Calculated properties

Formula	Space group	System	experiment	Functional	Remark	Result
tetragonal Mg2CuGaSe4	I-42m	uniaxial strain ∥ [110]: +2.4%	-	r2SCAN	-	computed bandgap 1.36 eV
tetragonal WMoSn	I4/mmm	at p = 1.5 GPa	-	AM05	-	density of states within about 0.2 eV of the Fermi energy 0.323 states/eV per atom
rhombohedral strontium plumbate	R-3	using the BaPbO3 cell parameters	unstrained SrPbO3 (Pnma): band gap = 1.76 eV (optical)	HSE06	-	computed direct band gap 2.687 eV
c-boron arsenide	-	under biaxial strain of -1% in the (110) plane	unstrained BAs (zinc blende, F-43m): highest zone-centre phonon = 698 cm⁻¹ (single crystal, 294 K, Raman spectroscopy)	PET-OMat-S (machine-learned potential)	without LO-TO splitting	top zone-centre optical mode 703 cm⁻¹
rhombohedral TaNb2Au6	R-3m	-	-	LDA	-	incompressibility 225 GPa
rhombohedral platinum disulfide	R-3m	under biaxial strain of -3.6% in the (0001) plane	unstrained PtS2 (P-3m1): volume = 18.26 Å³/atom (diffraction)	GFN1-xTB (tight binding)	doubtful: it relaxed to a cell whose proportions differ from the given one's by over 8%	V/N 16.4 Å³/atom
tetragonal IrPtRu2Ni4Si4	I4mm	-	-	r2SCAN	-	heat of formation -0.52 eV/atom
monoclinic Au2Al2SSe3	C2	-	-	PBEsol	-	electron effective mass m* 0.28 m0
tetragonal SrPt3P	I4mm	-	-	rev-vdW-DF2	-	heat of formation -0.80 eV/atom
CsKTe	R-3m	-	-	PBEsol	without LO-TO splitting	top zone-centre optical mode 113 cm⁻¹
tetragonal Li2TlGaS4	I-4	-	-	r2SCAN	doubtful: two programs disagree under PBEsol	hole eff. mass (directional harmonic avg.) 0.874 m0
titanium dioxide-II	Pbcn	sheared by +3.6% between the [001] and [100] axes	unstrained TiO2 (phase not stated): refractive index = 2.7; unstrained TiO2 (rutile, P42/mnm): electronic permittivity = 7.37 (weighted mean over directions)	r2SCAN	-	lowest optical phonon frequency at Γ (imaginary shown as negative) 145.5 cm⁻¹; mean electronic dielectric constant ε_∞ 6.702; zero-frequency electronic refractive index (directional average) 2.589
orthorhombic WAlO4	Cmmm	under biaxial strain of +3.6% in the (010) plane	-	MACE-MPA-0 (machine-learned potential)	doubtful: it relaxed to a cell whose proportions differ from the given one's by over 8%; without LO-TO splitting	top zone-centre optical mode 682 cm⁻¹
cubic ordered Ge0.625Si0.375	P-43m	-	-	evGW@r2SCAN	-	computed bandgap 1.11 eV
Cs4AuCuAs2	C2/m	-1.5% uniaxial strain along [100]	-	r2SCAN+rVV10	-	V/N 34.3 Å³/atom
trigonal CuNiIn3	P3m1	using the PdNiIn3 cell parameters	-	PBEsol	-	(ρλ)_c 20.27 10⁻¹⁶ Ω m²
tetragonal BaSrGa2Si2	P4mm	-	-	LDA	-	density of states within about 0.2 eV of the Fermi energy 0.456 states/eV per atom
MgCu2SnSe4	I-4	+1.5% shear strain between [110] and [001]	-	B3LYP	-	computed direct band gap 1.238 eV
Ta3Tl	P4/mmm	at 3 GPa	-	PBEsol	-	lowest optical phonon frequency at Γ (imaginary shown as negative) 111.5 cm⁻¹
orthorhombic Rb2PtSe2	Immm	under biaxial strain of +3.6% in the (100) plane	-	PBEsol	-	strain energy 11.85 meV per atom; mean in-plane stress (negative in compression) 1.726 GPa
tetragonal CsCdBi	P4/nmm	-	-	HSE06	-	V/N 39.5 Å³/atom
tetragonal CaLu2Au3	P4/mmm	-	-	r2SCAN	-	resistivity ρ at 300 K 16.6 μΩ cm
tetragonal ScFeGa5	P4/mmm	-	-	PET-OMat-S (machine-learned potential)	-	heat of formation -0.38 eV/atom
monoclinic CsInCl2	C2/c	using the CsInBr2 cell parameters	-	LDA	doubtful: it relaxed to a cell whose proportions differ from the given one's by over 8%	computed bandgap 2.34 eV
tetragonal InBN2	P-4m2	under biaxial strain of -0.75% in the (110) plane	-	PBEsol	-	V/N 9.8 Å³/atom
wolframite-type ScTaO4	P2/c	-2% uniaxial strain along [010]	-	vdW-DF-cx	-	strain energy 2.181 meV per atom; longitudinal stress in uniaxial tension (+) or compression (−) -3.019 GPa
monoclinic MgZn3Si4O12	C2	-	-	r2SCAN	-	hole eff. mass (directional harmonic avg.) 1.787 m0; highest Gamma-point phonon wavenumber of the calculated cell 1124 cm⁻¹; ΔE_mix vs. Ibam ZnSiO3 and Ibam MgSiO3 -1.943 meV per atom
trigonal HfSn2S4Se2	P-3m1	-	-	rVV10	-	computed direct band gap 1.028 eV
orthorhombic lead metastannate	Pnma	-	PbSnO3 (Fd-3m): band gap = 2.8 eV (powder, UV-vis diffuse reflectance)	LDA	-	computed bandgap 1.34 eV
hexagonal iron(II) sulfide	P63/mmc	-	-	HSE06	-	lowest optical phonon frequency at Γ (imaginary shown as negative) 162.6 cm⁻¹
rhombohedral Be2Cd3Se5	R3m	-	-	DD-r2SCANH	-	computed bandgap 2.30 eV
orthorhombic SnPbGe2	Pmc21	under biaxial strain of -0.8% in the (001) plane	-	PET-OMAD-S (machine-learned potential)	without LO-TO splitting	top zone-centre optical mode 216 cm⁻¹